Compound	Space group	Case	Method	Result	expt.
TiVNi2Si2	P2_1/m	ISPIN = 1	DFT (r2SCAN)	V/N 12.4 A^3/atom	-
delafossite CuFeO2	R-3m	-	r2SCANh	E_f -1.33 eV/atom	formation enthalpy -127.3 kcal/mol (single crystal, 298 K)
SrTlBi2	P4/mmm	-	DFT (r2SCAN)	E_f -0.52 eV/atom	-
AgCuB2S4	I-4	-	DFT (r2SCAN)	magnetic moment 0.00 Bohr magnetons per atom	-
Hf3BiN	Pm-3m	-	DFT-PBE	V/N 18.7 A^3/atom	-
TlBiO2	I-4m2	-	DFT-PBEsol	E_f -0.92 eV/atom	-
zabuyelite (Li2CO3)	C2/c	-	r2SCAN0	E_f -2.06 eV/atom	formation enthalpy -1200 kJ/mol (thermochemical compilation)
LaCuSe2	P21/c	-	DFT-PBE	E_f -1.33 eV/atom	-
Pr2NiTiO6	P2_1/c	-	DFT (r2SCAN)	E_f -3.14 eV/atom	-
La4Fe3O12	P-1	-	r2SCAN+U	magnetic moment 0.63 Bohr magnetons per atom	-
LiNiO2	C2/c	-	DFT (r2SCAN)	E_f -1.54 eV/atom	LiNiO2 (R-3m): formation enthalpy -593.2 kJ/mol (powder, 298 K, high-temperature oxide melt drop solution calorimetry)
colquiriite-type LiCaFeF6	-	-	DFT (r2SCAN)	calculated min. direct gap 2.90 eV	-